Calculated properties

BLYP run on C [Fd-3m] finished: lattice constant a = 3.597 Å [observed: a = 3.567 Å (diamond, 298 K, recovered after high-pressure laser heating, powder XRD)]
vdW-DF-cx run on Bi3(TeO6)(BO3) [P63] finished: lattice constant a = 8.814 Å, lattice constant c = 5.781 Å [observed: a = 8.751, c = 5.898 Å (293 K, diffraction)]
optB86b-vdW run on zincblende BeTe finished: lattice constant a = 5.651 Å [observed: a = 5.63 Å (zincblende)]
r²SCANh run on BaTe4O9 [#15] finished: lattice constant a = 19.660 Å, lattice constant b = 4.548 Å, lattice constant c = 23.246 Å, cell angle β = 113.31 degrees
DFT-PBE run on CsSbSe2 [#14] finished: lattice constant a = 8.050 Å, lattice constant b = 10.268 Å, cell angle β = 102.50 degrees
DFT (r2SCAN) run on CrB-type ScSi [#63] finished: lattice constant a = 3.995 Å, lattice constant b = 9.894 Å [observed: a = 3.988, b = 9.882, c = 3.659 Å (powder, experimental cell quoted from ICSD 42946, on the paper's own axes)]
r²SCANh run on B20 RuGe finished: lattice constant a = 4.834 Å [observed: a = 4.847 Å (X-ray diffraction)]
r²SCAN+D4 run on AgBiP2S6 [#2] finished: lattice constant a = 6.408 Å, lattice constant b = 7.187 Å, lattice constant c = 9.629 Å, cell angle α = 92.55 degrees, cell angle β = 90.99 degrees, cell angle γ = 95.22 degrees [observed: a = 6.383, b = 7.144, c = 9.537 Å (single crystal, 298 K, single-crystal X-ray diffraction, on the paper's own axes)]
PBE0 run on VCo3 [#194] finished: lattice constant a = 5.196 Å, lattice constant c = 12.884 Å [observed: a = 5.032, c = 12.27 Å (diffraction)]
vdW-DF2 run on CrF3 [R-3c] finished: lattice constant a = 5.055 Å, lattice constant c = 13.522 Å [observed: a = 4.98, c = 13.22 Å (trigonal)]
PBE+D3 run on tetragonal Mo5Si3 finished: lattice constant a = 9.590 Å, lattice constant c = 4.863 Å [observed: a = 9.648, c = 4.913 Å (W5Si3 type)]
DFT-PBE run on BaCuSF [P4/nmm] finished: lattice constant a = 4.122 Å, lattice constant c = 9.106 Å [observed: a = 4.123, c = 9.033 Å]
vdW-DF2 run on h-HoMnO3 finished: lattice constant a = 6.233 Å, lattice constant c = 11.685 Å [observed: a = 6.141, c = 11.412 Å (hexagonal)]
DFT (LDA) run on zircon-type ScPO4 [#141] finished: lattice constant a = 6.503 Å, lattice constant c = 5.736 Å [observed: a = 6.578, c = 5.79 Å (tetragonal)]
r²SCANh run on L12 PdCu3 [#221] finished: lattice constant a = 3.676 Å [observed: a = 3.65 Å (L1_2)]
revPBE+D3 run on Fe3Al [#225] finished: lattice constant a = 5.669 Å [observed: a = 5.79 Å (295 K, room-temperature experimental value quoted from earlier work)]
r²SCAN+D3 run on orthoferrite SmFeO3 [Pnma] finished: lattice constant a = 5.609 Å, lattice constant b = 7.671 Å, lattice constant c = 5.356 Å [observed: a = 5.592, b = 7.706, c = 5.398 Å (diffraction, on the paper's own axes)]
r²SCAN+rVV10 run on sulvanite Cu3NbSe4 [P-43m] finished: lattice constant a = 5.612 Å [observed: a = 5.654 Å (powder)]
r²SCAN+D4 run on K2CuIn3Se6 [#15] finished: lattice constant a = 11.498 Å, lattice constant b = 11.507 Å, lattice constant c = 21.280 Å, cell angle β = 97.86 degrees
vdW-DF3-opt2 run on PbCu2O2 [C2/c] finished: lattice constant a = 8.158 Å, lattice constant b = 8.320 Å, lattice constant c = 6.077 Å, cell angle β = 132.73 degrees [observed: a = 8.223, b = 8.289, c = 6.015 Å (diffraction, on the paper's own axes)]
DFT-PBEsol run on Fe2P-type Pt2Ge [P-62m] finished: lattice constant a = 6.756 Å, lattice constant c = 3.464 Å [observed: a = 6.68, c = 3.53 Å (Fe2P type)]
r²SCAN+D3 run on Cs4Ge(P2Se6)2 [Pca21] finished: lattice constant a = 14.340 Å, lattice constant b = 7.610 Å, lattice constant c = 24.670 Å [observed: a = 14.327, b = 7.62, c = 24.63 Å (293 K, diffraction, on the paper's own axes)]
revPBE run on SrBi2O6 [P-31m] finished: lattice constant a = 5.671 Å, lattice constant c = 5.535 Å [observed: a = 5.541, c = 5.34 Å (diffraction)]
revPBE run on ScNi [Pm-3m] finished: lattice constant a = 3.193 Å [observed: a = 3.171 Å (polycrystal, X-ray diffraction)]